Simulation summary

C16H11N3 [P-1] by r²SCAN (remark: doubtful) -> hole eff. mass (directional harmonic avg.) 2.826 m_0
CuF$_6$K [R$\bar{3}$] by MS1 -> calculated direct band gap 1.329 eV
BiCaSbZn [I4/mmm], biaxial ε$_∥$ = -1%, (100) plane by PET-MAD-S 1.6 (machine-learned potential) -> atomic volume 27 Å³/atom
CsF$_6$MnV [P$\bar{3}$1m] by r²SCAN -> net spin moment 0.8 μB/atom
CH$_6$N$_3$O$_4$Re [P$\bar{1}$] by r2SCAN+rVV10 -> calculated band-gap energy 3.8 eV
CV$_3$ [Pnma] by GGA-PBEsol -> E$_f$ -0.4 eV per atom
PdAuAl2 [P4/mmm] by LDA -> E$_f$ -0.6 eV per atom
antimony triiodide [P$\bar{3}$1m], keeping the RuI$_3$ lattice by r2SCAN+rVV10 -> avg. NN distance r$_{NN}$ 2.936 Å, avg. NN distance at the Sb site (6 neighbors) 2.936 Å
Ni$_7$Rh$_2$ [Fmmm] by PBEsol+DMFT -> calculated band-gap energy 0.0 eV
AsHSr [R3m], biaxial ε$_∥$ = +1.5%, (0001) plane by r²SCAN -> E$_{onset}$ (α = 10 μm⁻¹) 2.237 eV, reflectance at 589 nm 28.40 %, index of refraction at 589 nm 3.270, extinction coefficient at 589 nm 0.189, index of refraction at 193 nm 1.775, extinction coefficient at 193 nm 1.810
CrFeGaRu [F$\bar{4}$3m] by GGA-PBEsol -> reflectance at 589 nm 65.99 %, index of refraction at 589 nm 4.686, index of refraction at 193 nm 1.032, extinction coefficient at 193 nm 1.917
Ta$_3$W [Immm], shear strain of +5.4% between the [100] and [010] directions by MGGAC -> calculated band-gap energy 0.0 eV
Fe$_3$GeMg$_2$ [R$\bar{3}$m] by WC (remark: doubtful: it includes the strain energy of another functional's geometry) -> E$_f$ -0.1 eV per atom
C$_8$H$_{12}$S$_4$ [P$\bar{1}$] by r2SCAN+D3(BJ) -> atomic volume 11 Å³/atom
CoIn$_3$ [P4$_2$/mnm], ε_[110] = +0.75%, uniaxial by GGA-PBEsol -> atomic volume 20 Å³/atom; vs expt.: unstrained CoIn3 (P42/mnm): volume = 20.68 Å³/atom (diffraction)
HfNaO$_5$P [C2/c] by LDA -> calculated direct band gap 4.519 eV
stillwellite-type lead borophosphate by GGA-PBEsol -> median optical excitation energy 8.893 eV
Al$_4$AsGaSb$_4$ [Imm2] by PET-OMAD-S+D3(BJ) (machine-learned potential) (remark: without LO-TO splitting) -> top zone-centre optical mode 348 1/cm
AuCu$_2$GeTe$_4$ [I$\bar{4}$2m], biaxial ε$_∥$ = +3%, (001) plane by r²SCAN -> (001) out-of-plane strain -4.121 %
Cu$_3$Mg [Pm$\bar{3}$m], keeping the Cu$_3$Ag lattice by WC -> average DOS within approximately ±0.2 eV of the Fermi level 0.310 states/eV per atom
Co$_4$Ga$_3$Sn [P4/mmm], ε_[100] = -1.5%, uniaxial by r²SCAN -> lattice parameter c 12.18 Å, ρ 9.517 g/cc, avg. NN distance r$_{NN}$ 2.493 Å, shortest bond length from Sn to its first coordination sphere 2.688 Å, largest Sn–ligand distance in the first coordination shell 3.216 Å, mean lateral strain ε$_{lat}$ 0.462 %
Cd2ZnO2Cl2 [C2/m] by SevenNet-l3i5 (machine-learned potential) -> atomic volume 18 Å³/atom
Hf3VCo2Ge3 [Amm2] by SevenNet-0 (machine-learned potential) (remark: without LO-TO splitting) -> top zone-centre optical mode 267 1/cm
C$_2$CaCl$_6$O$_6$S$_2$ [R$\bar{3}$] by rev-vdW-DF2 -> E$_f$ -1.1 eV per atom
C$_{18}$H$_{10}$S$_4$ [P$\bar{1}$] by r2SCAN+D3(BJ) -> electron effective mass m* 2.19 m_0
Nb$_2$RuTaW$_4$ [R$\bar{3}$m] by LDA -> average DOS within approximately ±0.2 eV of the Fermi level 0.628 states/eV per atom
C$_2$Cl$_4$N$_3$P [Cmcm] by HSE06+D3 -> calculated direct band gap 4.968 eV, hole eff. mass (directional harmonic avg.) 1.827 m_0
C$_8$H$_{20}$Cu$_2$I$_2$N$_4$S$_4$ [P$\bar{1}$], biaxial ε$_∥$ = -0.75%, (010) plane by DSH+SOC -> calculated direct band gap 4.902 eV
tetragonal Mo5Si3 [I4/mcm] by GGA-PBEsol -> average DOS within approximately ±0.4 eV of the Fermi level 0.652 states/eV per atom
MoO$_8$V$_2$ [Cmm2], ε_[100] = -1.5%, uniaxial by GGA-PBEsol -> calculated direct band gap 1.358 eV
Ag$_2$AlCu$_2$ [Imm2], -3% uniaxial deformation along [100], cell otherwise fixed by SG4 -> average DOS within approximately ±0.2 eV of the Fermi level 0.273 states/eV per atom
Mn3Co2Pt3Ni4 [P2/m], +3.38% shear strain between [100] and [010] by LDA (VWN) -> net spin moment 1.2 μB/atom